{"formula": "Cu", "measured": "shear modulus = 48.3 GPa (fcc), Young's modulus = 117 GPa (bulk material), C11 = 169 GPa, C12 = 121 GPa (fcc, single crystal, 298 K)", "xc": "optB86b-vdW", "density of states within about 0.2 eV of the Fermi energy [states/eV per atom]": 0.297, "average band velocity magnitude at EF [10⁵ m/s]": 11.06, "Hill shear modulus [GPa]": 53.00, "polycrystalline Young's modulus (Hill) [GPa]": 142.2, "elastic tensor component C11 [GPa]": 185.6, "elastic tensor component C12 [GPa]": 130.9}